Computed values

## ScSb [P63/mmc]
AM05 results
bulk modulus: 52 GPa
experimental value: ScSb (Fm-3m): bulk modulus = 58 GPa (powder, synchrotron X-ray diffraction under pressure)

## rutile MnF2
PBE results
bulk modulus: 86 GPa
experimental value: bulk modulus = 88.3 GPa (rutile, single crystal, 293 K, from measured elastic constants, ultrasonic light diffraction)

## face-centered cubic Ag
r2SCAN results
bulk modulus: 105 GPa
experimental value: bulk modulus = 105 GPa

## Cu2O [Pn-3m]
PBEsol+SOC results
bulk modulus: 131 GPa
experimental value: bulk modulus = 110 GPa (cuprite, 300 K, adiabatic)

## AgPb3 [Pm-3m]
PBE results
bulk modulus: 45 GPa

## MoFe6Co [P-6m2]
MACE-MPA-0 (machine-learned potential) results
bulk modulus: 81 GPa

## RbLi2Sb [Fm-3m]
MACE-MPA-0 (machine-learned potential) results
bulk modulus: 27 GPa

## HfMoCN [R3m]
PET-OMat-S (machine-learned potential) results
bulk modulus: 271 GPa

## Nb4TaN5 [C2/m]
PET-OMat-S (machine-learned potential) results
bulk modulus: 281 GPa

## MgAl2 [Fd-3m]
PET-OMAD-S (machine-learned potential) results
bulk modulus: 64 GPa

## ordered LaSi0.5Ge0.5 [Pmn21]
SevenNet-l3i5 (machine-learned potential) results
bulk modulus: 63 GPa

## Ni3Pb2 [R-3m]
PET-OMat-S (machine-learned potential) results
bulk modulus: 94 GPa

## BaInBO3F2 [P-62c]
SevenNet-0 (machine-learned potential) results
bulk modulus: 57 GPa

## MnFeP2 [Cm]
PET-OMat-S (machine-learned potential) results
bulk modulus: 160 GPa

## Hf3Si3N8 [R3]
PET-MAD-S 1.6 (machine-learned potential) results
bulk modulus: 154 GPa

## 8H-SiC [P63mc], started as P63mc
EDIP (force field) results
bulk modulus: 226 GPa
experimental value: SiC (phase not stated): bulk modulus = 220 GPa (approximate)

## LiAuB2C2 [P-3m1]
PET-OMat-S (machine-learned potential) results
bulk modulus: 91 GPa

## wurtzite GaN
PBE results
bulk modulus: 172 GPa
experimental value: bulk modulus = 188 GPa (hexagonal)

## Sc4Os2InAl [Pmmm]
PET-OMat-S (machine-learned potential) results
bulk modulus: 100 GPa

## PbSe [Fm-3m], on the lattice of PbS
PET-MAD-S 1.6 (machine-learned potential) results
bulk modulus: 74 GPa
experimental value: unstrained PbSe (cubic, Fm-3m): bulk modulus = 47.7 GPa (from elastic constants)

## ScGa2AlO6 [R3]
MACE-MPA-0 (machine-learned potential) results
bulk modulus: 185 GPa

## body-centered cubic Ta
optB86b-vdW results
bulk modulus: 206 GPa
experimental value: bulk modulus = 196.3 GPa (bcc, polycrystal, 298 K)

## Ge4SnC3 [P3m1]
PET-OMat-S (machine-learned potential) results
bulk modulus: 91 GPa

## MnFeNi6 [Fm-3m]
MEAM (force field) results
bulk modulus: 178 GPa